Calculated properties

- triclinic sodium orthostannate (P-1), uniaxial strain ε = -2% along [001]: GGA-PBE first-shell O bond distance (max.) 2.007 Å, average lateral strain 0.629 %
- ZrSiO4 (F-43m), -1.5% biaxial strain in the (110) plane, other dimensions held: rigid-ion Morse (force field) (remark: without LO-TO splitting) highest phonon wavenumber at q = 0 (without LO–TO splitting) 1131 cm-1; vs measured: unstrained ZrSiO4 (zircon, tetragonal, I41/amd): highest zone-centre phonon = 1008 cm⁻¹ (Raman spectroscopy)
- tetragonal lead scandium telluride (PbSc2Te4) (I-4m2), at 3 GPa: GGA-PBEsol cell parameter a 5.901 Å, c 11.69 Å, density 6.590 g/cm^3, average nearest-neighbor distance 2.851 Å, average Sc-site bond length (6 nearest neighbors) 2.913 Å
- Si5Ge3 (P-43m), -2.4% biaxial strain in the (111) plane: GLLB-SC calculated minimum direct band gap 0.561 eV
- orthorhombic strontium lanthanum iron oxide (Sr2LaFe4O8) (Cmmm): PBE+U net spin moment 0.07 μ_B/atom
- rock salt lanthanum monotelluride: GGA-PBE (remark: without LO-TO splitting) highest phonon wavenumber at q = 0 (without LO–TO splitting) 146 cm-1
- tetragonal lead zinc titanium oxide (PbZnTiO4) (I4mm): rev-vdW-DF2 density 6.782 g/cm^3, average nearest-neighbor distance 2.089 Å, cell parameter a 3.673 Å, c 13.95 Å, average Zn-site bond length (4 nearest neighbors) 1.944 Å
- monoclinic ruthenium cobalt platinum silicide (RuCoPt2Si8) (P2/m), at 2.5 GPa: GGA-PBEsol electronic DOS in a window of about ±0.4 eV centered on the Fermi energy 0.286 states/eV per atom
- monoclinic SnSi2O6 (C2), (001) plane strained biaxially by -2.4%: revTPSS mean atomic volume 13.8 A^3/atom
- hexagonal iron thallium selenide (Fe3TlSe3) (P63/m): PW91 electronic DOS in a window of about ±0.4 eV centered on the Fermi energy 0.580 states/eV per atom, spin polarization P close to the Fermi level 40.08 %, maximum spin magnetic moment on a single atom 2.011 Bohr magnetons
- Al4Te2SeS (P3m1), -3% biaxial strain in the (0001) plane: PBE+D3 mean atomic volume 26.2 A^3/atom
- monoclinic In5P3Sb2 (Cm): GGA-PBEsol cell parameter a 14.34 Å, unit-cell parameter b 4.338 Å, c 10.63 Å, density 5.254 g/cm^3, average nearest-neighbor distance 2.601 Å, conventional unit-cell parameter β 119.5 deg